trigonal CO2 (P3121, #152), carbon-site gallium, 1 out of 9
functional: DFT (PBEsol)
cell length a: 4.290 Å
lattice constant c: 4.655 Å
⟨d⟩ from the doped site to its 4 NNs: 1.804 Å
change in cell volume per atom: 10.43 %

rhombohedral Nb2CN (R-3m, #166)
functional: DFT (PBE)
near-Fermi-level density of states (DOS, window half-width ≈ 0.2 eV): 0.309 states/eV per atom
average vF: 7.318 10⁵ m/s

orthorhombic ordered Ga0.6Al0.4As (Imm2, #44)
functional: HSE06@PBE
calculated lowest direct band-gap energy E_dir: 1.407 eV
experiment: Ga0.6Al0.4As (alloy, F-43m): band gap = 1.92 eV (film, 296 K, band-edge photoluminescence peak energy, composition by AES)

stishovite (SiO2) (P42/mnm), (100) surface, 6.3 Å film
functional: DFT (r2SCAN)
calculated lowest direct band-gap energy E_dir: 5.332 eV
experiment: bulk SiO2 (P42/mnm): optical gap = 8.75 eV (single crystal, 290 K, optical absorption threshold)

monoclinic ordered Ga0.75Al0.25P0.5As0.5 (Cm, #8)
functional: revPBE
remark: doubtful: it includes the strain energy of another functional's geometry
heat of formation: -0.40 eV/atom

CaZnO2 (R-3m), (11-20) surface, 4.8 Å film
functional: DFT (r2SCAN)
average nearest-neighbor distance: 2.115 Å
film thickness measured between the outermost atomic centers: 3.383 Å
minimum interatomic distance: 1.963 Å

sinoite (Si2N2O), (010) slab, d_slab = 11.1 Å
functional: PBE0@PBE
ionization potential (IP): 7.91 eV

orthorhombic barium strontium titanium oxide (Ba2SrTi3O9) (Amm2, #38), neutral strontium-on-barium antisite defect (site 1 of 2), supercell size: 30 atoms, reference: pure elements
functional: DFT (PBE)
remark: doubtful: it includes the strain energy of another functional's geometry
E_f: -0.48 eV